DFT results

crystal, symmetry, measured, method, remark, formation energy [eV/atom]
monoclinic SnWO5, "Cc, #9", -, PBEsol, -, -1.9
trigonal B8P3As2Sb3, "P3m1, #156", -, PBE, -, 0.1
tetragonal Pb3ZrHf2O9, "P4mm, #99", -, PBE, doubtful: it includes the strain energy of another functional's geometry, -2.5
rhombohedral Pb4C3Ge, "R3m, #160", -, r2SCAN, doubtful: it includes the strain energy of another functional's geometry, 1.2
YInN2, P4/nmm, -, PET-OMAD-S (machine-learned potential), -, -0.9
cubic CdSnAl4O8, "F-43m, #216", -, PBE, -, -2.3
tetragonal ScHF2, "P4/mmm, #123", -, MS2, -, -2.7
MgAu4Sn, F-43m, -, PBEsol, doubtful: it includes the strain energy of another functional's geometry, -0.1
cubic Cs2NaGdCl6, "Fm-3m, #225", "formation enthalpy = -2380 kJ/mol (ideal cryolite (elpasolite), cubic, single crystal, 298 K, solution calorimetry with thermochemical cycle)", PBE+U, -, -2.5
rhombohedral Ru2Nb3N5, "R-3m, #166", -, PBE, -, -0.3
orthorhombic MgHg3S2Se2, "Amm2, #38", -, LDA, -, -0.6
Ga4P2AsSb, R3m, -, MACE-MPA-0 (machine-learned potential), -, -0.3
monoclinic ScGaAl2O6, "Cm, #8", -, MACE-MPA-0 (machine-learned potential), -, -3.0
orthorhombic InB2N3, "Fmm2, #42", -, r2SCAN+rVV10, -, -0.7
hexagonal SiGe, "P63/mmc, #194", -, SevenNet-l3i5 (machine-learned potential), -, 0.3
tetragonal Sr2TiRuO6, "I4/m, #87", -, LDA, doubtful: it includes the strain energy of another functional's geometry, -3.0